Simulation summary

With DFT-PBE, we obtain for eta-Ni2Nb4C a highest spin magnetic moment among all atomic sites of 0.000 μB.
With DFT (r2SCAN), we obtain for Li2NiF5 (C2/c) a highest spin magnetic moment among all atomic sites of 0.910 μB.
With DFT (LDA), we obtain for ZnMnTe2 (Cm, no. 8) (ε_biax = +1.5% in the (010) plane) a highest spin magnetic moment among all atomic sites of 4.598 μB.
With PBE+U, we obtain for Pt4GdP6 (C2/c, no. 15) a highest spin magnetic moment among all atomic sites of 6.930 μB.
Calculations on CoOsO4 (C2/m) with DFT (r2SCAN) yield a highest spin magnetic moment among all atomic sites of 2.600 μB.
As measured, unstrained BaMn2As2 (tetragonal ThCr2Si2-type, I4/mmm) has an ordered moment of 3.88 μB (for Mn, 10 K, neutron powder diffraction). With DFT-PBEsol, we obtain for BaMn2As2 (barium manganese arsenide) (I4/mmm, no. 139) ((110) biaxial strain, ε∥ = +3%, ε⊥ = 0) a highest spin magnetic moment among all atomic sites of 3.242 μB, a strain energy per atom of 13.95 meV per atom and an average in-plane normal stress (+ tensile, − compressive) of 3.352 GPa.
With PBE+U, we obtain for NiMnHg2F10 (P21/c, no. 14) a highest spin magnetic moment among all atomic sites of 3.030 μB.
Calculations on Ca3Fe2MnO8 (P21) with DFT (r2SCAN) yield a highest spin magnetic moment among all atomic sites of 4.020 μB.
With DFT (r2SCAN), we obtain for AuMnAg4O5 (Cmcm, no. 63) a highest spin magnetic moment among all atomic sites of 3.650 μB.
Calculations on Cs3Cr2F9 (P63/mmc) with DFT (r2SCAN) yield a highest spin magnetic moment among all atomic sites of 2.840 μB.
Calculations on ZnCoO3 (R-3, no. 148) (-1% uniaxial strain parallel to [0001]) with DFT-PBEsol yield a highest spin magnetic moment among all atomic sites of 0.656 μB, a strain energy per atom of 0.680 meV per atom and a uniaxial normal stress (compression negative) of -1.731 GPa.
Calculations on VScBr6 (P-31m, no. 162) (cell parameters taken from ScVCl6) with hybrid DFT (HSE06) yield a highest spin magnetic moment among all atomic sites of 1.857 μB.
Calculations on In16Fe7Zr6 (I4/mmm, no. 139) with DFT-PBE yield a highest spin magnetic moment among all atomic sites of 2.290 μB.
With DFT (r2SCAN), we obtain for Ba2NiGe2O7 (P21212) a highest spin magnetic moment among all atomic sites of 1.690 μB.
Measurements on MnMgO3 (R-3) find an ordered moment of 2.527 μB (for Mn, 3 K, powder neutron diffraction). Calculations on MnMgO3 (Pm-3m, no. 221) with DFT (r2SCAN) yield a highest spin magnetic moment among all atomic sites of 2.657 μB.
With DFT (r2SCAN), we obtain for SnCuF6 (P-1, no. 2) a highest spin magnetic moment among all atomic sites of 0.805 μB.
With revPBE, we obtain for SnMnAg2S4 (I-42m, no. 121) (ε_biax = +1% in the (001) plane) a highest spin magnetic moment among all atomic sites of 4.080 μB.
With TPSS, we obtain for MnSe (manganese(II) selenide) (I-4m2, no. 119) a highest spin magnetic moment among all atomic sites of 4.156 μB.
With DFT-PBEsol, we obtain for CuIrF8 (Imm2, no. 44) (-2.25% uniaxial strain parallel to [100]) a highest spin magnetic moment among all atomic sites of 1.223 μB, a strain energy per atom of 2.666 meV per atom and a uniaxial normal stress (compression negative) of -2.481 GPa.
Calculations on GdYO3 (P3m1, no. 156) (+2% [1-100] uniaxial strain, lateral dimensions fixed) with DFT-PBEsol yield a highest spin magnetic moment among all atomic sites of 6.776 μB, a strain energy per atom of 3.915 meV per atom and a uniaxial normal stress (compression negative) of 4.788 GPa.
Calculations on rhombohedral gadolinium oxyfluoride with DFT (r2SCAN) yield a highest spin magnetic moment among all atomic sites of 6.751 μB.
With r²SCAN+rVV10, we obtain for Ba3Mn2O8 (barium manganate(V)) (R-3m, no. 166) (+1.5% uniaxial strain parallel to [0001]) a highest spin magnetic moment among all atomic sites of 1.676 μB.
Measurements on BaMnO3 (hexagonal, P63/mmc) find an ordered moment of 3 μB (for Mn, 1.8 K). With SCAN, we obtain for BaMnO3 (barium manganite) (P63mc, no. 186) a highest spin magnetic moment among all atomic sites of 2.678 μB.
In experiments on unstrained Pb2FeTaO6 (alloy, R3m), the ordered moment is 3.08 μB (for Fe, 10 K, neutron powder diffraction). Calculations on Pb2FeTaO6 (Fm-3m) (+1% uniaxial strain along [111]) with vdW-DF-C09 (remark: not the ground state) yield a highest spin magnetic moment among all atomic sites of 3.969 μB.